Experimentally, ZnGeP2 (I-42d) has a thermal conductivity of 36 W/(m K) (chalcopyrite, single crystal). Within Boltzmann equation in PBEsol, chalcopyrite zinc germanium phosphide (I-42d) (temperature: 300) is found to have a mean lattice thermal conductivity at 300 K by the Boltzmann equation in PBEsol of 40.72 W/(m K), a lattice thermal conductivity in its worst direction at 300 K by the Boltzmann equation in PBEsol of 40.67 W/(m K), a ratio of the best direction's lattice thermal conductivity to the worst's at 300 K by the Boltzmann equation in PBEsol of 1.00, a mean width of the phonons, as a share of their frequency, at 300 K by the Boltzmann equation in PBEsol of 0.59 % and a share of the lattice thermal conductivity that is tunnelling between modes at 300 K by the Boltzmann equation in PBEsol of 0.56 %.
ordered Hg0.5Cd0.5S (P3m1) (temperature: 300, grain: 20) was studied in Boltzmann equation in PBEsol, where its mean lattice thermal conductivity at 300 K by the Boltzmann equation in PBEsol equals 2.53 W/(m K), its lattice thermal conductivity in its worst direction at 300 K by the Boltzmann equation in PBEsol equals 2.04 W/(m K), its ratio of the best direction's lattice thermal conductivity to the worst's at 300 K by the Boltzmann equation in PBEsol equals 1.36, its mean width of the phonons, as a share of their frequency, at 300 K by the Boltzmann equation in PBEsol equals 3.10 %, its share of the lattice thermal conductivity that is tunnelling between modes at 300 K by the Boltzmann equation in PBEsol equals 3.00 % and its mean lattice thermal conductivity in grains of 20 nm at 300 K by the Boltzmann equation in PBEsol equals 1.19 W/(m K).
Within Boltzmann equation in PBEsol, YAgTe2 (P-421m) (temperature: 300) is found to have a mean lattice thermal conductivity at 300 K by the Boltzmann equation in PBEsol of 1.24 W/(m K), a lattice thermal conductivity in its worst direction at 300 K by the Boltzmann equation in PBEsol of 1.23 W/(m K), a ratio of the best direction's lattice thermal conductivity to the worst's at 300 K by the Boltzmann equation in PBEsol of 1.01, a mean width of the phonons, as a share of their frequency, at 300 K by the Boltzmann equation in PBEsol of 3.53 % and a share of the lattice thermal conductivity that is tunnelling between modes at 300 K by the Boltzmann equation in PBEsol of 10.66 %.
MgGa2SiN4 (I-42m) (temperature: 300) was studied in Boltzmann equation in PBEsol, where its mean lattice thermal conductivity at 300 K by the Boltzmann equation in PBEsol equals 79.77 W/(m K), its lattice thermal conductivity in its worst direction at 300 K by the Boltzmann equation in PBEsol equals 73.60 W/(m K), its ratio of the best direction's lattice thermal conductivity to the worst's at 300 K by the Boltzmann equation in PBEsol equals 1.13, its mean width of the phonons, as a share of their frequency, at 300 K by the Boltzmann equation in PBEsol equals 0.40 % and its share of the lattice thermal conductivity that is tunnelling between modes at 300 K by the Boltzmann equation in PBEsol equals 0.17 %.
Experimentally, ZnIn2Te4 (I-4) has a thermal conductivity of 2.1 W/(m K) (300 K). Within Boltzmann equation in PBEsol, defect chalcopyrite zinc indium telluride (temperature: 300) is found to have a mean lattice thermal conductivity at 300 K by the Boltzmann equation in PBEsol of 2.69 W/(m K), a lattice thermal conductivity in its worst direction at 300 K by the Boltzmann equation in PBEsol of 2.51 W/(m K), a ratio of the best direction's lattice thermal conductivity to the worst's at 300 K by the Boltzmann equation in PBEsol of 1.11, a mean width of the phonons, as a share of their frequency, at 300 K by the Boltzmann equation in PBEsol of 1.20 % and a share of the lattice thermal conductivity that is tunnelling between modes at 300 K by the Boltzmann equation in PBEsol of 2.00 %.
defect chalcopyrite zinc aluminum telluride (temperature: 300, grain: 20) was studied in Boltzmann equation in PBEsol, where its mean lattice thermal conductivity at 300 K by the Boltzmann equation in PBEsol equals 4.57 W/(m K), its lattice thermal conductivity in its worst direction at 300 K by the Boltzmann equation in PBEsol equals 4.50 W/(m K), its ratio of the best direction's lattice thermal conductivity to the worst's at 300 K by the Boltzmann equation in PBEsol equals 1.05, its mean width of the phonons, as a share of their frequency, at 300 K by the Boltzmann equation in PBEsol equals 0.90 %, its share of the lattice thermal conductivity that is tunnelling between modes at 300 K by the Boltzmann equation in PBEsol equals 1.00 % and its mean lattice thermal conductivity in grains of 20 nm at 300 K by the Boltzmann equation in PBEsol equals 1.43 W/(m K).
NaZn2GaTe4 (I-42m) (temperature: 300) was studied in Boltzmann equation in PBEsol, where its mean lattice thermal conductivity at 300 K by the Boltzmann equation in PBEsol equals 1.18 W/(m K), its lattice thermal conductivity in its worst direction at 300 K by the Boltzmann equation in PBEsol equals 0.95 W/(m K), its ratio of the best direction's lattice thermal conductivity to the worst's at 300 K by the Boltzmann equation in PBEsol equals 1.36, its mean width of the phonons, as a share of their frequency, at 300 K by the Boltzmann equation in PBEsol equals 2.74 % and its share of the lattice thermal conductivity that is tunnelling between modes at 300 K by the Boltzmann equation in PBEsol equals 8.19 %.
Within Boltzmann equation in PBEsol, Sc2TeS2 (Immm) (temperature: 300) is found to have a mean lattice thermal conductivity at 300 K by the Boltzmann equation in PBEsol of 4.69 W/(m K), a lattice thermal conductivity in its worst direction at 300 K by the Boltzmann equation in PBEsol of 3.05 W/(m K), a ratio of the best direction's lattice thermal conductivity to the worst's at 300 K by the Boltzmann equation in PBEsol of 1.94, a mean width of the phonons, as a share of their frequency, at 300 K by the Boltzmann equation in PBEsol of 5.75 % and a share of the lattice thermal conductivity that is tunnelling between modes at 300 K by the Boltzmann equation in PBEsol of 4.03 %.
Within Boltzmann equation in PBEsol, Bi2Si3O9 (P63/m) (temperature: 300) is found to have a mean lattice thermal conductivity at 300 K by the Boltzmann equation in PBEsol of 2.33 W/(m K), a lattice thermal conductivity in its worst direction at 300 K by the Boltzmann equation in PBEsol of 2.25 W/(m K), a ratio of the best direction's lattice thermal conductivity to the worst's at 300 K by the Boltzmann equation in PBEsol of 1.05, a mean width of the phonons, as a share of their frequency, at 300 K by the Boltzmann equation in PBEsol of 2.51 % and a share of the lattice thermal conductivity that is tunnelling between modes at 300 K by the Boltzmann equation in PBEsol of 13.69 %.
In the lab, TlGaTe2 (I4/mcm) shows a thermal conductivity of 0.5 W/(m K) (TlSe type). thallium gallium telluride (TlGaTe2) (I4/mcm) (temperature: 300) was studied in Boltzmann equation in PBEsol, where its mean lattice thermal conductivity at 300 K by the Boltzmann equation in PBEsol equals 0.54 W/(m K), its lattice thermal conductivity in its worst direction at 300 K by the Boltzmann equation in PBEsol equals 0.29 W/(m K), its ratio of the best direction's lattice thermal conductivity to the worst's at 300 K by the Boltzmann equation in PBEsol equals 3.53, its mean width of the phonons, as a share of their frequency, at 300 K by the Boltzmann equation in PBEsol equals 7.65 % and its share of the lattice thermal conductivity that is tunnelling between modes at 300 K by the Boltzmann equation in PBEsol equals 13.40 %.
Within Boltzmann equation in PBEsol, lithium cyanamide (Li2CN2) (I4/mmm) (temperature: 300, grain: 20) is found to have a mean lattice thermal conductivity at 300 K by the Boltzmann equation in PBEsol of 13.94 W/(m K), a lattice thermal conductivity in its worst direction at 300 K by the Boltzmann equation in PBEsol of 13.01 W/(m K), a ratio of the best direction's lattice thermal conductivity to the worst's at 300 K by the Boltzmann equation in PBEsol of 1.11, a mean width of the phonons, as a share of their frequency, at 300 K by the Boltzmann equation in PBEsol of 1.86 %, a share of the lattice thermal conductivity that is tunnelling between modes at 300 K by the Boltzmann equation in PBEsol of 1.82 % and a mean lattice thermal conductivity in grains of 20 nm at 300 K by the Boltzmann equation in PBEsol of 6.54 W/(m K).
spinel CoCr2O4 (Fd-3m) (temperature: 300) was studied in Boltzmann equation in PBEsol (remark: without scattering by spins), where its mean lattice thermal conductivity at 300 K by the Boltzmann equation in PBEsol equals 31.14 W/(m K), its lattice thermal conductivity in its worst direction at 300 K by the Boltzmann equation in PBEsol equals 31.14 W/(m K) and its ratio of the best direction's lattice thermal conductivity to the worst's at 300 K by the Boltzmann equation in PBEsol equals 1.00.